Computed values

[r2SCAN+U] Li16Mn7MoTe8O48 (R3, rhombohedral): largest atom-resolved magnetic moment = 2.68 Bohr magnetons, Js = 0.35 T, lowest energy among non-FM spin configurations, referenced to FM = 3 meV per magnetic atom
[r2SCAN+U] magnesium vanadium oxide (MgV3O8) (P2_1/c, monoclinic) (remark: the magnetic order is undecided): largest atom-resolved magnetic moment = 0.70 Bohr magnetons, Js = 0.08 T, lowest energy among non-FM spin configurations, referenced to FM = 0.0 meV per magnetic atom
[DFT (r2SCAN)] β-MnB: largest atom-resolved magnetic moment = 2.15 Bohr magnetons, Js = 1.46 T, magnitude of the spin polarisation of the Fermi-level density of states = 27 %, lowest energy among non-FM spin configurations, referenced to FM = 114 meV per magnetic atom [measured: saturation moment per atom 0.9182 μB (powder, magnetometry)]
[DFT (r2SCAN)] Y3Fe4Al2 (P-1): largest atom-resolved magnetic moment = 2.70 Bohr magnetons, Js = 0.00 T, magnitude of the spin polarisation of the Fermi-level density of states = 0.00 %, lowest energy among non-FM spin configurations, referenced to FM = -51 meV per magnetic atom